[RPBE] Li3BN2 (space group I41/amd), O substituting for N, 1 in 8: calculated E_LUMO − E_HOMO = 0.074 eV
[LDA] V2ON (space group P4/mmm): density of electronic states g(E) within roughly 0.4 eV on either side of the Fermi level = 0.926 states/eV per atom, mixing enthalpy with respect to Fm-3m VO and Fm-3m VN = -14.80 meV/atom
[PBEsol] Cs2GeI6 (space group Fm-3m), (111) surface, 13.1 Å film: γ_surf = 0.07 J m-2
[PBE] trigonal Au2Cu (space group #164): density of electronic states g(E) within roughly 0.2 eV on either side of the Fermi level = 0.283 states/eV per atom, Fermi-surface average of vF = 11.49 10⁵ m/s
[PBE] rhombohedral Cd2Hg2SeTe3 (space group #160), (11-20) face, d_slab = 6.9 Å: calculated energy gap = 0.95 eV
[HSE06] rhombohedral Pb2SSe (space group #166), substitutional P impurity at the S site, dopant: P, 25%: calculated maximum bandgap in the neighbourhood of the Fermi energy = 0.226 eV, calculated E_LUMO − E_HOMO = 0.000 eV; vs measured: undoped PbS0.5Se0.5 (alloy, Fm-3m): band gap = 0.33 eV (300 K)
[PBE+D3(BJ)] monoclinic TaPt3S2Se6 (space group #6), neutral Pt-site vacancy (next to 2 S, 4 Se and 2 Ta), 36-atom host supercell, chemical potentials taken from the elemental phases (remark: doubtful): E_form = 1.88 eV
[PBE] Zr2RuPtNi2Si4 (space group C222): density = 7.910 g/cm3, mean NN distance = 2.451 angstrom, cell length a = 5.429 angstrom, b-axis lattice constant = 10.08 angstrom, lattice parameter c = 5.433 angstrom, mean Ru–neighbor distance (4 nearest neighbors) = 2.325 angstrom
[PBE+D3(BJ)] orthorhombic NaLiH4N2 (space group #43): electron band mass = 0.46 mₑ
[PBE] MgZn2O3 (space group Cm), Ni substituting for Zn (site 2 of 4), 1 in 12: total spin magnetic moment of the cell = 2 μ_B, maximum site-projected spin moment = 1.505 μ_B
[PBE] cubic Ti4Co7Ge6 (space group #229), substitutional Fe impurity at the Co site (6-fold site), 1 in every 14 substituted: density of electronic states g(E) within roughly 0.4 eV on either side of the Fermi level = 0.647 states/eV per atom
[r2SCAN+rVV10] SnGeSb2Te5 (space group Cm), (010) surface, 12.2 Å film: conduction band minimum below the vacuum level = 4.02 eV